Computed values

| Formula | Space group | Case | Functional | Volume per atom [Å³ per atom] | experiment |
|---|---|---|---|---|---|
| L12 MnPt3 | #221 | - | BLYP | 16.0 | volume 14.83 Å³/atom (diffraction) |
| Mn5Si3 | P63/mcm | - | r2SCAN | 10.9 | volume 12.44 Å³/atom (diffraction) |
| SnSi2O6 | #21 | at a pressure of 5 GPa | PBEsol | 15.2 | - |
| Bi8Te3 | #166 | (0001)-plane biaxial strain: -0.5% | r2SCAN | 36.1 | - |